DFT results

Crystal & Symmetry & Case & observed & Theory & Remark & Result \\
\hline
Y8SiSe3S4 & R-3m & I substituting for Se, 1 in 6 & - & r2SCAN & - & lattice parameter along the a axis 8.062 Å; unit-cell edge length c 19.72 Å; average of the 6 shortest interatomic distances from the doping site 3.117 Å; ΔV_atom/V_atom 1.608 % \\
RuCo4Cu9 & P-6m2 & - & - & PBEsol & - & lattice parameter along the a axis 2.504 Å; unit-cell edge length c 29.16 Å \\
Hf2VC3 & I4/mmm & B substituting for C (next to 2 Hf and 4 V), 1 in 15 & - & r2SCAN & - & lattice parameter along the a axis 3.206 Å; unit-cell edge length c 13.43 Å; average of the 6 shortest interatomic distances from the doping site 2.305 Å; ΔV_atom/V_atom 0.918 % \\
Pb3SSeTe & C2/m & phosphorus-on-sulfur substitution (P_S), sublattice concentration 1/6 & - & r2SCAN & - & lattice parameter along the a axis 14.56 Å; lattice constant b 4.408 Å; unit-cell edge length c 12.41 Å; average of the 6 shortest interatomic distances from the doping site 2.956 Å; ΔV_atom/V_atom -0.496 % \\
SrNi4O8 & R-3m & germanium-on-oxygen substitution (Ge_O) (site 2 of 2), sublattice concentration 1/16 & - & r2SCAN & - & lattice parameter along the a axis 5.775 Å; unit-cell edge length c 17.64 Å; average of the 3 shortest interatomic distances from the doping site 1.838 Å; ΔV_atom/V_atom 0.140 % \\
L10 AuCu & P4/mmm & platinum-on-copper substitution (Pt_Cu), sublattice concentration 1/16 & - & r2SCAN & doubtful: the k-mesh, or the interpolation on it, may be too coarse & lattice parameter along the a axis 2.846 Å; unit-cell edge length c 3.625 Å \\
YNi2Al2 & I4/mmm & - & - & r2SCAN & - & lattice parameter along the a axis 3.978 Å; unit-cell edge length c 10.19 Å; crystal density 5.358 g/cm^3; average distance from each atom to its closest neighbor 2.508 Å; minimum interatomic distance 2.324 Å \\
Sn2STe & Pmc2_1 & - & - & r2SCAN & - & lattice parameter along the a axis 4.176 Å; lattice constant b 4.883 Å; unit-cell edge length c 11.83 Å; crystal density 5.467 g/cm^3; average distance from each atom to its closest neighbor 2.700 Å; mean separation ⟨d⟩ between sulfur and its 3 closest neighbors 2.649 Å \\
HfNiCuIn & P-3m1 & - & - & r2SCAN & - & lattice parameter along the a axis 4.314 Å; unit-cell edge length c 7.967 Å \\
Cd6S4SeTe & R3 & - & - & r2SCAN & - & lattice parameter along the a axis 7.389 Å; unit-cell edge length c 20.87 Å \\
ZnMoO4 & C2/m & - & - & HSE06 & - & lattice parameter along the a axis 10.35 Å; lattice constant b 9.366 Å; unit-cell edge length c 7.015 Å; ∠(a, c) of the conventional cell 106.5 degrees \\
CdZnS2 & F-43m & - & - & HSE06 & - & lattice parameter along the a axis 8.004 Å; unit-cell edge length c 11.32 Å \\
Sc2NiAl8 & P4/mmm & lutetium-on-scandium substitution (Lu_Sc), sublattice concentration 1/8 & - & r2SCAN & - & lattice parameter along the a axis 4.118 Å; unit-cell edge length c 10.71 Å; average of the 12 shortest interatomic distances from the doping site 2.914 Å; ΔV_atom/V_atom 0.519 % \\
thallium monotelluride & C2/c & silicon-on-thallium substitution (Si_Tl), sublattice concentration 1/16 & - & PBEsol & - & lattice parameter along the a axis 14.25 Å; lattice constant b 12.84 Å; unit-cell edge length c 6.079 Å; average of the 10 shortest interatomic distances from the doping site 3.369 Å; ΔV_atom/V_atom 0.071 % \\
Zn4SSe3 & P-43m & arsenic-on-sulfur substitution (As_S), sublattice concentration 1/4 & - & r2SCAN & - & lattice parameter along the a axis 5.610 Å; average of the 4 shortest interatomic distances from the doping site 2.391 Å; ΔV_atom/V_atom 0.738 % \\
Pt2In3 & P-3m1 & molybdenum-on-indium substitution (Mo_In) (6-fold site), sublattice concentration 1/18 & - & r2SCAN & - & lattice parameter along the a axis 4.569 Å; unit-cell edge length c 5.554 Å; average of the 6 shortest interatomic distances from the doping site 2.813 Å; ΔV_atom/V_atom -0.167 % \\
In3Ga5P2As6 & Cm & - & - & r2SCAN & - & lattice parameter along the a axis 7.069 Å; lattice constant b 4.082 Å; unit-cell edge length c 26.93 Å \\
Rb6Ag6SbSe17 & C2 & - & - & r2SCAN & - & lattice parameter along the a axis 15.41 Å; lattice constant b 12.22 Å; unit-cell edge length c 11.59 Å \\
InGa2AlSb4 & C2 & cadmium-on-indium substitution (Cd_In), sublattice concentration 1/6 & - & r2SCAN & - & lattice parameter along the a axis 8.827 Å; lattice constant b 12.52 Å; unit-cell edge length c 4.408 Å; average of the 4 shortest interatomic distances from the doping site 2.754 Å; ΔV_atom/V_atom -0.225 % \\
LiTl2TiCl6 & R-3 & - & - & r2SCAN & - & lattice parameter along the a axis 7.023 Å; unit-cell edge length c 17.11 Å \\
orthorhombic calcium ferrate(IV) & - & - & a = 5.348, b = 7.573, c = 5.348 Å (293 K, synchrotron X-ray diffraction, on the paper's own axes) & r2SCAN & - & lattice parameter along the a axis 5.323 Å; lattice constant b 7.480 Å; unit-cell edge length c 5.288 Å; crystal density 4.540 g/cm^3; average distance from each atom to its closest neighbor 1.995 Å; minimum interatomic distance 1.901 Å \\
NaAuC2 & P4/mmm & - & - & HSE06 & - & lattice parameter along the a axis 3.794 Å; unit-cell edge length c 5.209 Å; crystal density 5.404 g/cm^3; average distance from each atom to its closest neighbor 1.802 Å; minimum interatomic distance 1.234 Å \\
La3Ga4Cl & I4/mcm & aluminum-on-gallium substitution (Al_Ga), sublattice concentration 1/16 & - & r2SCAN & - & lattice parameter along the a axis 8.204 Å; unit-cell edge length c 11.44 Å; average of the 3 shortest interatomic distances from the doping site 2.640 Å; ΔV_atom/V_atom 0.258 % \\
Sr2HfTiO6 & C2/m & - & - & HSE06 & - & lattice parameter along the a axis 9.760 Å; lattice constant b 5.647 Å; unit-cell edge length c 5.668 Å \\
delafossite ScCuO2 & R-3m & chromium-on-scandium substitution (Cr_Sc), sublattice concentration 1/7 & - & r2SCAN & - & lattice parameter along the a axis 3.180 Å; unit-cell edge length c 17.04 Å; average of the 6 shortest interatomic distances from the doping site 2.020 Å; ΔV_atom/V_atom -2.149 % \\
Hf4Sb2AsP & - & (11-20)-oriented slab, thickness ≈ 8 Å & - & PBEsol & - & lattice parameter along the a axis 6.594 Å; lattice constant b 13.09 Å; average distance from each atom to its closest neighbor 2.614 Å; distance between the outermost atomic planes 6.309 Å \\
Rh3Al & P4/mbm & - & - & r2SCAN & - & lattice parameter along the a axis 5.185 Å; unit-cell edge length c 4.068 Å \\
HfSn2S3Se3 & P3m1 & antimony-on-sulfur substitution (Sb_S) (site 2 of 3), sublattice concentration 1/12 & - & r2SCAN+D3(BJ) & - & lattice parameter along the a axis 3.730 Å; unit-cell edge length c 18.55 Å; average of the 3 shortest interatomic distances from the doping site 2.889 Å; ΔV_atom/V_atom 2.108 % \\
MgY2Ag & Fm-3m & gold-on-silver substitution (Au_Ag), sublattice concentration 1/8 & - & r2SCAN & - & lattice parameter along the a axis 7.417 Å; average of the 8 shortest interatomic distances from the doping site 3.173 Å; ΔV_atom/V_atom -0.439 % \\
CdCN2 & I-42d & - & - & PBEsol & - & lattice parameter along the a axis 9.727 Å; unit-cell edge length c 5.652 Å; crystal density 3.787 g/cm^3; average distance from each atom to its closest neighbor 1.470 Å; minimum interatomic distance 1.232 Å \\
Mo3Pd2N & P4132 & - & a = 6.817 Å (synchrotron powder X-ray diffraction) & r2SCAN & - & lattice parameter along the a axis 6.824 Å; crystal density 10.76 g/cm^3; average distance from each atom to its closest neighbor 2.283 Å; minimum interatomic distance 2.140 Å \\
PbGeTeO6 & P312 & S substituting for Te, 1 in 6 & - & r2SCAN & - & lattice parameter along the a axis 5.044 Å; unit-cell edge length c 5.481 Å; average of the 6 shortest interatomic distances from the doping site 1.691 Å; ΔV_atom/V_atom -2.245 % \\